Computed values

Compound	Space group	Method	Volume [A^3/atom]	observed
Mn2NbVO7	Cm	PBEsol	13.0	-
SnSiGe2	P-4m2	PBEsol	24.6	-
Co3Pd	Pmmm	PBEsol	11.7	-
HgTe	No. 216	PET-OMat-S+D3(BJ) (machine-learned potential)	35.2	volume = 34.01 Å³/atom (diffraction)
In₄SbAs₃	No. 215	optB88-vdW	31.6	-
BiNbC₂	No. 160	PET-OMat-S+D3(BJ) (machine-learned potential)	18.2	-
ScTaC₂	No. 166	PBEsol	11.4	-
WGeSi	I4mm	PET-OMat-S (machine-learned potential)	14.5	-